| crystal | space group | system | theory | remark | volume [Å³/atom] | measured |
|---|---|---|---|---|---|---|
| Na₃TaNb₂O₉ | Amm2, No. 38 | - | MACE-MPA-0 (machine-learned potential) | - | 13.0 | - |
| Na₂LiVO₃ | Pnnm, No. 58 | - | PBE+U | - | 13.5 | - |
| rock-salt ScN | Fm-3m, No. 225 | - | PBE | - | 11.5 | volume = 10.94 Å³/atom (diffraction) |
| Pb₂HfNbO₆ | P4/mmm, No. 123 | uniaxial strain ∥ [100]: -3% | SevenNet-0 (machine-learned potential) | - | 13.9 | - |
| ZrGe3Si2N8 | Pm | - | PBEsol | - | 12.4 | - |
| TiSiO₄ | C2/m, No. 12 | uniaxial strain ∥ [010]: +3% | r²SCAN | - | 10.1 | - |
| B2 RuAl | Pm-3m, No. 221 | - | PBE | - | 13.5 | volume = 13.39 Å³/atom (diffraction) |
| 2H-GaAs | - | - | r²SCAN | - | 22.8 | GaAs (F-43m): volume = 22.59 Å³/atom (diffraction) |
| CdSnSSe | Amm2 | at 6 GPa | PBEsol | - | 20.8 | - |
| Cr₂OSI₂ | Pmm2, No. 25 | at 3 GPa | LDA | - | 20.4 | - |
| RhCo | Imma, No. 74 | - | LDA | doubtful | 11.6 | - |
| ordered W₀.₅Mo₀.₅ | Cmmm, No. 65 | - | PET-MAD-S 1.6 (machine-learned potential) | - | 15.9 | - |
| zinc-blende Si₀.₅Ge₀.₅ | - | at 2 GPa | CHGNet 0.3.0+D3(BJ) (machine-learned potential) | - | 20.8 | - |
| Nb2O5 | Cmmm | - | MACE-MPA-0 (machine-learned potential) | - | 14.5 | Nb2O5 (C2/c): volume = 11.91 Å³/atom (diffraction) |
| ordered GeS₀.₂Te₀.₈ | I4/mmm, No. 139 | - | vdW-DF-C09 | - | 25.7 | - |
| InBAsSb | Pmm2, No. 25 | at 4.5 GPa | r²SCAN | - | 21.4 | - |
| Ca₂WTeO₈ | I-4, No. 82 | - | SevenNet-0 (machine-learned potential) | - | 13.7 | - |
| NbMoAl4 | F222 | - | SevenNet-l3i5 (machine-learned potential) | - | 15.8 | - |
| LaNiInGa | Cmmm, No. 65 | - | PBEsol | - | 21.1 | - |
| Li₂HOI | Pnma, No. 62 | - | LAK | - | 19.1 | volume = 19.12 Å³/atom (diffraction) |
| CaB₆ | Pm-3m, No. 221 | - | PET-OMAD-S (machine-learned potential) | - | 10.0 | volume = 10.21 Å³/atom (diffraction) |
| HfTaNb2N4 | P2/m | at 10 GPa | LDA | - | 10.2 | - |
| palmierite-type Sr₃V₂O₈ | - | uniaxial strain ∥ [0001]: +1.2% | PBEsol | - | 13.9 | unstrained Sr3V2O8 (R-3m): volume = 14.10 Å³/atom (diffraction) |
| Mn₅Cu₃ | I4/mmm, No. 139 | - | MACE-MPA-0 (machine-learned potential) | not the ground state | 12.7 | - |